Calculations on NaAgNb6O16 in C2 with MACE-MPA-0+D3(BJ) (machine-learned potential) yield a heat of formation of -2.6 eV atom⁻¹.
With PET-MAD-S 1.6 (machine-learned potential), we obtain for KHgF in P4/nmm a min. optical phonon freq. at Γ (imag. as negative) of 16.80 cm^-1.
Calculations on B8 BaO (uniaxial strain ∥ [1-100]: -1.2%) with PBEsol+D3(BJ)+SOC yield a strain energy per atom of 0.664 meV atom⁻¹ and a uniaxial stress (+ tensile, − compressive) of -0.913 GPa.
Calculations on ordered Sn0.2Ge0.2Si0.6 in R3m with AM05 yield a N(E) within ~0.2 eV of EF of 0.070 states/eV per atom.
Calculations on SnSi3 in R-3m (+3% biaxial strain in the (0001) plane) with GGA-PBEsol yield a volume per atom of 24 Å^3/atom.
Calculations on NiAs-type PdTe ((0001)-plane biaxial strain: +1%) with TPSS yield a calculated energy band gap of 0.0 eV. Experimentally, unstrained PdTe (P63/mmc) has a band gap of 0 eV (a metal, no gap).
With r2SCAN+rVV10, we obtain for ordered Sn0.1Ge0.3Si0.6 in Imm2 ((100)-plane biaxial strain: -3%) a strain energy per atom of 23.36 meV atom⁻¹ and an average in-plane stress (tensile positive) of -5.567 GPa.
With PET-OMAD-S (machine-learned potential), we obtain for SnHg2ZnS4 in I-42m a heat of formation of -0.3 eV atom⁻¹.
With OFR2, we obtain for SrMg2PtCd in I4mm a heat of formation of -0.5 eV atom⁻¹.
Calculations on YFeO3 in R-3c with vdW-DF-C09 yield a net spin moment of 0.7 μ_B/atom.
Calculations on IrSbSe in P213 (on the lattice of IrSbS) with GW (G0W0 from r2SCAN) yield a calculated energy band gap of 1.4 eV.
Calculations on ScCu3Al2O6 in P-3m1 with AK13 yield a calculated energy band gap of 2.3 eV.
Calculations on Ba3FeBi2O9 in P-3m1 (+4.5% shear strain between [11-20] and [1-100]) with HISS yield a calculated energy band gap of 0.0 eV.
With r2SCAN+D3(BJ), we obtain for KNaYScS4 in P2/m a calculated lowest direct bandgap of 2.288 eV.
Calculations on CaZrGeO5 in C2/c ((001)-plane biaxial strain: +1.6%) with r²SCAN yield a strain energy per atom of 4.343 meV atom⁻¹ and an average in-plane stress (tensile positive) of 3.172 GPa.
Calculations on CaInAsO in P63mc with r²SCAN yield a directionally averaged hole effective mass (harmonic mean) of 0.246 m_0.